DFT results

tetragonal N$_{2}$ScY in P4/mmm | DFT-r2SCAN | theoretical E$_{g}$ (direct): 0.452 eV
orthorhombic B$_{3}$InN$_{2}$P$_{2}$ in Imm2 | PBE0@PBE | theoretical E$_{g}$ (direct): 1.832 eV
LiMgP in P4/nmm | rSCAN | theoretical E$_{g}$ (direct): 2.172 eV
BiGaO3 in Pm-3m | DFT-PBE | theoretical E$_{g}$ (direct): 1.927 eV
cubic CaF$_{2}$ in Fm$\bar{3}$m | GW (G₀W₀@PBE) | theoretical E$_{g}$ (direct): 10.62 eV [measured: smallest direct gap 12.1 eV (far-UV reflectance)]
rock-salt ClLi, +1% biaxial strain parallel to (110) | DFT-PBEsol | theoretical E$_{g}$ (direct): 6.243 eV [measured: unstrained ClLi (rock-salt, Fm-3m): band gap 9.5 eV (approximate)]
WMo3S8 in Pmm2, +1.2% biaxial strain in the (010) plane | optB88-vdW | theoretical E$_{g}$ (direct): 1.364 eV
TiO2 in P3221, -0.75% biaxial strain in the (0001) plane | GFN1-xTB (tight binding) | theoretical E$_{g}$ (direct): 3.203 eV [measured: unstrained TiO2 (anatase, I41/amd): smallest direct gap 3.98 eV (experiment quoted from earlier work)]
hexagonal BN | DFT-HSE06 | theoretical E$_{g}$ (direct): 4.863 eV [measured: BN (hexagonal (layered), P63/mmc): smallest direct gap 6.42 eV (film, 300 K, photocurrent excitation spectroscopy)]
tetragonal Si$_{3}$Sn in P$\bar{4}$m2, sheared by +1.8% between the [100] and [001] axes | HSE06@PBE | theoretical E$_{g}$ (direct): 0.989 eV
trigonal AsInO$_{4}$ in P3$_{1}$21 | DFT-PBEsol | theoretical E$_{g}$ (direct): 2.465 eV
monoclinic O$_{4}$SnZr in C2, +1.5% biaxial strain parallel to (001) | DFT-r2SCAN | theoretical E$_{g}$ (direct): 3.229 eV